Calculated properties

As measured, YTiO3 (Pnma) has a = 5.672 Å (295 K, X-ray diffraction, on the paper's own axes). According to vdW-DF-cx, perovskite YTiO3 (Pnma) has a lattice constant a of 5.663 Å, a lattice constant b of 7.592 Å and a lattice constant c of 5.282 Å.
When Ba3MgTa2O9 (P-3m1) is measured, a = 5.774, c = 7.095 Å (hexagonal perovskite, ceramic, 298 K). At the optB86b-vdW level, barium magnesium tantalate (P-3m1) shows a lattice constant a of 5.780 Å and a lattice constant c of 7.103 Å.
As measured, K2ReH9 (P-62m) has a = 9.607, c = 5.508 Å (hexagonal). At the RPBE level, potassium nonahydridorhenate(VII) (P-62m) shows a lattice constant a of 9.846 Å and a lattice constant c of 5.794 Å.
Experimentally, CsGeBr3 (R3m) has a = 7.905, c = 9.976 Å (powder X-ray diffraction). According to rVV10, rhombohedral CsGeBr3 (R3m) has a lattice constant a of 7.885 Å and a lattice constant c of 9.825 Å.
According to PBE+D3, LaAl (Cmcm) has a lattice constant a of 9.377 Å, a lattice constant b of 7.668 Å and a lattice constant c of 5.653 Å.
When BiCu3S3 (P212121) is measured, a = 6.716, b = 7.723, c = 10.395 Å (diffraction, on the paper's own axes). According to PBE, BiCu3S3 (P212121) has a lattice constant a of 6.899 Å, a lattice constant b of 7.733 Å and a lattice constant c of 10.402 Å.
In the lab, LaAg (Pm-3m) shows a = 3.76 Å (diffraction). At the optB86b-vdW level, CsCl-type LaAg (Pm-3m) shows a lattice constant a of 3.781 Å.
In experiments on LiBa4Ga5Se12 (P-421c), a = 13.591, c = 6.515 Å (93 K, diffraction). At the r2SCAN level, LiBa4Ga5Se12 (P-42_1c) shows a lattice constant a of 13.720 Å and a lattice constant c of 6.560 Å.
In experiments on BaY2ZnO5 (Pnma), a = 12.337, b = 5.709, c = 7.07 Å (powder X-ray Rietveld refinement, on the paper's own axes). At the r²SCAN+rVV10 level, BaY2ZnO5 (Pnma) shows a lattice constant a of 12.290 Å, a lattice constant b of 5.693 Å and a lattice constant c of 7.041 Å.
According to r2SCAN, Na2ZnGe2S6 (Cc) has a lattice constant a of 7.317 Å, a lattice constant b of 12.401 Å and a lattice constant c of 11.557 Å.
Experimentally, LaInO3 (Pnma) has a = 5.938, b = 8.214, c = 5.723 Å (295 K, X-ray diffraction, on the paper's own axes). At the LAK level, orthorhombic perovskite lanthanum indate shows a lattice constant a of 6.002 Å, a lattice constant b of 8.348 Å and a lattice constant c of 5.792 Å.
Experiment gives Bi4Si3O12 (I-43d) a = 10.278 Å (diffraction). At the HSE06 level, eulytite (bismuth orthosilicate) shows a lattice constant a of 10.359 Å.